First-principles data

[r²SCAN] BGaNi3Tb in P6/mmm: atomic volume = 12.9 Å³ per atom
[r2SCAN+rVV10] Hf3N8Y5 in R-3m: atomic volume = 13.2 Å³ per atom
[r²SCAN] O5SbTa in Cc: atomic volume = 11.8 Å³ per atom
[r²SCAN] C4CrMo3 in P-6m2: atomic volume = 9.8 Å³ per atom
[r²SCAN] Ag2AsCuO4 in P1: atomic volume = 13.5 Å³ per atom
[r2SCAN+rVV10] Bi7N8O32Ru in P2: atomic volume = 12.1 Å³ per atom
[r²SCAN] Li4NiO12Sn4 in P2_1: atomic volume = 10.9 Å³ per atom
[r2SCAN+rVV10] Ba2CuS3 in Immm: atomic volume = 26.5 Å³ per atom
[r2SCAN+rVV10] rocksalt rubidium iodide: atomic volume = 48.7 Å³ per atom [observed: volume 49.47 Å³/atom (diffraction)]
[r2SCAN+rVV10] PdRuSbTe3 in Pm: atomic volume = 23.8 Å³ per atom
[r2SCANh] LiCa6Cu5BiP5 in P-62m: atomic volume = 19.7 Å³ per atom
[PBEsol] Ga6O13Sr4 in I-43m: atomic volume = 17.2 Å³ per atom
[r²SCAN] B2Tc2Th in Fddd: atomic volume = 15.3 Å³ per atom
[r²SCAN] Co2S3Se in P2_12_12_1: atomic volume = 15.0 Å³ per atom
[r²SCAN] Ga3Re2Si3W in Pmmn: atomic volume = 13.8 Å³ per atom
[r²SCAN] Ag7MnO12 in F-43m: atomic volume = 12.6 Å³ per atom